Calculated properties

cubic RhSn2 in Fm-3m, #225 by SevenNet-0 (machine-learned potential) -> Hill shear modulus 15.14 GPa, VRH Young's modulus 42.89 GPa, C11 105.0 GPa, C12 75.33 GPa, C44 15.36 GPa, VRH Poisson's ratio 0.416
monoclinic Sr2ZnAsSb in P21/m, #11 by PBEsol -> Hill shear modulus 17.13 GPa, VRH Young's modulus 43.92 GPa, maximum zone-centre phonon frequency ω_max of the modelled cell 265.5 cm-1, VRH Poisson's ratio 0.282, longitudinal sound speed in the polycrystalline material 3.413 km/s, transverse acoustic velocity v_T in polycrystalline form 1.880 km/s
Pb4MgS5 in R-3m by PBEsol -> Hill shear modulus 31.61 GPa, VRH Young's modulus 81.22 GPa, C11 97.31 GPa, C12 40.33 GPa, C13 48.55 GPa
Ag6InSb in P-6m2 by PET-OMat-S (machine-learned potential) -> Hill shear modulus 15.11 GPa, VRH Young's modulus 42.37 GPa, C11 83.71 GPa, C12 64.04 GPa, C13 62.52 GPa, C33 105.5 GPa
wurtzite GaN in P63mc by PBEsol -> Hill shear modulus 107.9 GPa, VRH Young's modulus 271.8 GPa, maximum zone-centre phonon frequency ω_max of the modelled cell 677.5 cm-1, VRH Poisson's ratio 0.260, longitudinal sound speed in the polycrystalline material 7.369 km/s, transverse acoustic velocity v_T in polycrystalline form 4.199 km/s [measured: shear modulus = 121 GPa (wurtzite, single crystal, indentation), Young's modulus = 287 GPa (wurtzite), Poisson's ratio = 0.18 (single crystal, 298 K), longitudinal speed of sound = 8 km/s (wurtzite), transverse speed of sound = 4.444 km/s (single crystal, average of measured single-crystal elastic constants)]
trigonal SrMg5Bi4 in P-3m1, #164 by PET-OMat-S+D3(BJ) (machine-learned potential) -> Hill shear modulus 17.39 GPa, VRH Young's modulus 45.48 GPa, C11 61.18 GPa, C12 34.51 GPa, C13 24.95 GPa, C33 63.77 GPa
rhombohedral Li2TlSbBr6 in R-3, #148 by PET-OMat-S (machine-learned potential) -> Hill shear modulus 6.31 GPa, VRH Young's modulus 16.28 GPa, C11 26.59 GPa, C12 9.20 GPa, C13 7.06 GPa, C33 18.43 GPa
orthorhombic CaMg2S3 in Immm, #71 by PET-OMAD-S (machine-learned potential) -> Hill shear modulus 45.07 GPa, VRH Young's modulus 110.8 GPa, VRH Poisson's ratio 0.229, longitudinal sound speed in the polycrystalline material 6.917 km/s, transverse acoustic velocity v_T in polycrystalline form 4.099 km/s, θ_D from elastic constants 505.9 K
ScInN2 in P3m1 by PET-OMat-S (machine-learned potential) -> Hill shear modulus 50.86 GPa, VRH Young's modulus 134.8 GPa, C11 212.9 GPa, C12 105.0 GPa, C13 91.21 GPa, C33 166.9 GPa
AcAg2BSe4 in I222 by SevenNet-0 (machine-learned potential) -> Hill shear modulus 17.71 GPa, VRH Young's modulus 47.73 GPa, maximum zone-centre phonon frequency ω_max of the modelled cell 517.0 cm-1, VRH Poisson's ratio 0.348, longitudinal sound speed in the polycrystalline material 3.331 km/s, transverse acoustic velocity v_T in polycrystalline form 1.609 km/s
hexagonal CuZnAs in P63mc, #186 by HSE12s -> Hill shear modulus 32.48 GPa, VRH Young's modulus 84.91 GPa, C11 153.6 GPa, C12 74.14 GPa, C13 32.05 GPa, C33 104.1 GPa
cubic NbRuAs in F-43m, #216 by PBEsol -> Hill shear modulus 71.39 GPa, VRH Young's modulus 191.5 GPa, C11 278.2 GPa, C12 163.2 GPa, C44 82.49 GPa
rhombohedral Cd2Zn2SeTe3 in R3m, #160 by Stillinger-Weber (force field) -> Hill shear modulus 21.79 GPa, VRH Young's modulus 57.14 GPa, C11 80.51 GPa, C12 36.33 GPa, C13 33.42 GPa, C33 86.37 GPa
rhombohedral Sr2TlIO6 in R3, #146 by PBEsol -> Hill shear modulus 24.54 GPa, VRH Young's modulus 63.97 GPa, C11 122.9 GPa, C12 67.65 GPa, C13 36.53 GPa
cubic SrMgIn2 in Fm-3m, #225 by PET-OMAD-S (machine-learned potential) -> Hill shear modulus 12.18 GPa, VRH Young's modulus 32.80 GPa, C11 45.85 GPa, C12 30.67 GPa, C44 16.72 GPa, VRH Poisson's ratio 0.347
trigonal Ca2PbSe3 in P-3m1, #164 by PET-OMAD-S (machine-learned potential) -> Hill shear modulus 30.30 GPa, VRH Young's modulus 75.18 GPa, C11 83.97 GPa, C12 25.48 GPa, C13 33.69 GPa, C33 81.00 GPa